Computed values

Ag-Hg-Al compound Ag7HgAl4 (space group P1, no. 1), closely spaced dopants
functional: GGA-PBEsol
electronic density of states near the Fermi level (within about 0.4 eV): 0.259 states/eV per atom

La-Pd-Au-Sn compound LaPdAuSn2 (space group P4/nmm, no. 129), neutral antisite Sn on the Pd sublattice, 30-atom supercell, referenced to the pure elements
functional: HSE
remark: doubtful: it includes the strain energy of another functional's geometry
ΔEf: 2.08 eV

BaSrCa6Se8 (barium strontium calcium selenide) (space group Imm2, no. 44)
functional: PET-OMat-S (machine-learned potential)
volume: 28.7 Å³/atom

delafossite CoPtO2
functional: BEEF-vdW
electronic density of states near the Fermi level (within about 0.4 eV): 0.297 states/eV per atom

(100)-oriented In5Cl3I2 surface (space group C2/m, no. 12), 12.7 Å slab
functional: GGA-PBEsol
calculated min. direct gap: 1.650 eV

Mn-Ga compound MnGa12 (space group Im-3, no. 204), (001) face, 3.7 Å slab
functional: HSE
electronic density of states near the Fermi level (within about 0.2 eV): 0.382 states/eV per atom
spin polarization P close to the Fermi level: -5.84 %
maximum local spin moment: 4.176 μ_B

LaMn7O12 (space group Im-3), Sn substituting for Mn (4-fold site), 1 in 14
functional: HSE
electronic density of states near the Fermi level (within about 0.4 eV): 0.109 states/eV per atom
spin polarization P close to the Fermi level: 100 %
net spin magnetization integrated over the cell: 53 μ_B
maximum local spin moment: 3.742 μ_B

Zr8Si (zirconium silicide) (space group I4/mmm, no. 139), (001) face, 8.4 Å slab
functional: rMS-RPBEl
electronic density of states near the Fermi level (within about 0.2 eV): 1.352 states/eV per atom

(11-20)-oriented Al3InPAs3 surface (space group P3m1, no. 156), 10.1 Å slab
functional: DFT-LDA
electron affinity (EA): 4.00 eV

La6AsP2Te3 (space group P-1, no. 2)
functional: r2SCAN+SOC
electronic density of states near the Fermi level (within about 0.4 eV): 0.409 states/eV per atom

Sn2TiO4 (space group P42/mbc)
functional: DD-RSH-CAM
calculated widest DOS gap near the Fermi level EF: 2.408 eV
calculated energy of the lowest unoccupied state relative to the highest occupied state: 2.408 eV
experimental value: optical gap 1.5 eV (roughly, the onset of the photovoltage, at an unstated temperature, by surface photovoltage spectroscopy, on a powder)

La-Rh-Au compound La2Rh2Au (space group Cmmm, no. 65), (110) face, 11.4 Å slab
functional: HISS
remark: doubtful: it includes the strain energy of another functional's geometry
surface energy per unit area: 1.13 J/m²

Cr-Pd compound CrPd3 (space group Fmmm, no. 69)
functional: r²SCAN
electronic density of states near the Fermi level (within about 0.4 eV): 1.096 states/eV per atom
maximum local spin moment: 3.509 μ_B

La3Ir8In (space group R3m), Ge substituting for In, 1 in 4
functional: r2SCAN+SOC
remark: doubtful: it includes the strain energy of another functional's geometry
substitution energy: 0.54 eV

Y4As3Sb (space group Cmmm), Te substituting for As (site 1 of 2), 1 in 12
functional: mBEEF
electronic density of states near the Fermi level (within about 0.4 eV): 0.117 states/eV per atom

Ca4S3 (calcium sulfide) (space group R-3m, no. 166)
functional: GGA-PBEsol
remark: without LO-TO splitting
ω_max(Γ): 286 cm^-1

Ba2SnBiO6 (barium tin bismuth oxide) (space group Fm-3m, no. 225), substitutional As impurity at the Sn site, 1 of 4 replaced
functional: GGA-PBEsol
electronic density of states near the Fermi level (within about 0.4 eV): 0.073 states/eV per atom

Cd3BeTe2Se2 (space group Cmm2, no. 35)
functional: HSE
polycrystalline shear modulus in the Voigt-Reuss-Hill approximation: 20.31 GPa
polycrystalline Young's modulus (Hill): 53.60 GPa
alloy formation enthalpy from the P-43m parent compounds BeCd3Se4 and BeCd3Te4: 17.59 meV per atom
Poisson's ratio νH in the Hill approximation: 0.320
polycrystalline longitudinal sound velocity: 3.720 km/s
shear sound speed (polycrystalline): 1.915 km/s

Ir-Zn-Ga compound Ir2ZnGa (space group P4/mmm, no. 123)
functional: GGA-PBEsol
electronic density of states near the Fermi level (within about 0.2 eV): 0.214 states/eV per atom
average vF: 10.04 10⁵ m/s
polycrystalline shear modulus in the Voigt-Reuss-Hill approximation: 107.0 GPa
polycrystalline Young's modulus (Hill): 280.0 GPa
elastic stiffness coefficient c11: 367.9 GPa
elastic stiffness coefficient c12: 185.2 GPa

YSc2N (space group R-3m), (11-20) surface, 8.1 Å film
functional: r2SCAN+D3(BJ)+SOC
electronic density of states near the Fermi level (within about 0.2 eV): 1.007 states/eV per atom

InSnCrF6 (indium tin chromium fluoride) (space group P3, no. 143), sheet, 1 ML
functional: vdW-DF
maximum local spin moment: 2.784 μ_B

Rb3SF (space group Pm-3m, no. 221)
functional: HSE
polycrystalline longitudinal sound velocity: 3.357 km/s
shear sound speed (polycrystalline): 1.903 km/s
elastic-constant Debye temperature TD: 201.8 K

CuInAl4O8 (copper indium aluminum oxide) (space group F-43m, no. 216), neutral antisite In on the Al sublattice, 56-atom supercell, referenced to the pure elements
functional: PET-OMat-S (machine-learned potential)
ΔEf: 3.97 eV

Ta-Ru-Rh compound TaRuRh2 (space group Cmcm, no. 63)
functional: GGA-PBEsol
calculated band gap Eg: 0.00 eV

Cu2ZnO4 (copper zinc oxide) (space group R3m, no. 160), neutral O-site vacancy (site 1 of 4), 28-site supercell
functional: DFT-LDA
electronic density of states near the Fermi level (within about 0.4 eV): 0.620 states/eV per atom

Li-Cu compound Li5Cu (space group Amm2, no. 38)
functional: DFT-LDA
electronic density of states near the Fermi level (within about 0.4 eV): 0.412 states/eV per atom

YbPtGe (space group Pnma)
functional: r²SCAN
formation enthalpy: -1.10 eV/atom

KNaZn3O4 (potassium sodium zinc oxide) (space group Cm, no. 8), neutral antisite Na on the Zn sublattice (site 2 of 3), 27-site supercell
functional: LAK
net spin magnetization integrated over the cell: 0.975 μ_B
maximum local spin moment: 0.266 μ_B

HfZrPdS6 (space group P1)
functional: MS1
remark: doubtful
effective mass of electrons: 0.39 mₑ

Mg-Co-Sn compound MgCo2Sn (space group P4/mmm, no. 123), substitutional Sb impurity at the Sn site, 1 of 8 replaced
functional: vdW-DF3-opt1
remark: doubtful: it includes the strain energy of another functional's geometry
substitution energy: 0.07 eV

chalcopyrite cadmium silicon phosphide
functional: GW (G₀W₀@r2SCAN)
calculated band gap Eg: 2.02 eV
experimental value: band gap 2.2 eV

PtGeTe (space group P213)
functional: GGA-PBEsol
calculated min. direct gap: 0.637 eV